First-principles data

| Compound | Space group | Case | Theory | Remark | Result | experimental value |
|---|---|---|---|---|---|---|
| CHfN4Zr4 | R3m | - | MACE-MPA-0 (machine-learned potential) | - | ΔE_f -1.62 eV atom⁻¹ | - |
| GeSi2 | Imm2 | neutral Si-on-Ge antisite, 30-atom cell | HSE06@PBE | - | theoretical maximum gap around the Fermi energy 1.202 eV; theoretical energy gap between occupied and unoccupied states 1.202 eV | - |
| Pd | Fm-3m | Ag substituting for Pd, 6.25% Ag | PBEsol | - | lattice parameter a 3.888 Å; mean distance between the dopant and its 12 nearest neighbours 2.761 Å; per-atom volume change ΔV/V_0 0.755 % | - |
| GaS3Sc | P3m1 | 2D form, 1L | r2SCAN | doubtful | IP 7.43 eV | - |
| thortveitite-type Ge2In2O7 | C2/m | (110) face, thickness t = 5.3 Å | HSE06@PBE | - | theoretical smallest direct gap 3.335 eV | bulk Ge2In2O7 (C2/m): band gap 4.43 eV |
| AlGaNa2O12Si4 | C2 | - | PBE | - | ρ_calc 3.477 g/cm^3; nearest-neighbor distance averaged over all atoms 1.736 Å; lattice parameter a 9.638 Å; cell parameter along the b axis 8.746 Å; unit cell dimension c 5.320 Å; angle β between the conventional lattice vectors a and c 107.8 degrees | - |
| Sc2Te3 | R-3m | - | MACE-MPA-0+D3(BJ) (machine-learned potential) | - | volume 28.2 A^3/atom | Sc2Te3 (Fddd): volume 29.41 Å³/atom (298 K, diffraction) |
| AlAs3B3Ga2N3 | P-62m | - | PBEsol+D3(BJ) | - | effective mass of electrons 0.28 m_0 | - |
| S4TaW | P-6m2 | neutral sulfur-site vacancy (next to 3 W), calculated in a cell of 24 atoms | PBE+D3(BJ) | - | mean outward NN displacement Δr around the defect -0.036 Å; largest displacement of a host atom 0.040 Å | - |
| C6CrTa3V2 | P-6 | - | LDA | - | ΔE_f 0.02 eV atom⁻¹ | - |
| α-quartz SiO2 | P3221 | F substituting for O, 1 in 18 | SevenNet-0 (machine-learned potential) | - | substitutional energy 2.45 eV | - |
| GaAl2As3 | Immm | (001) surface, 5.6 Å film | PBEsol | - | average DOS within approximately ±0.2 eV of the Fermi level 0.634 states/eV per atom | - |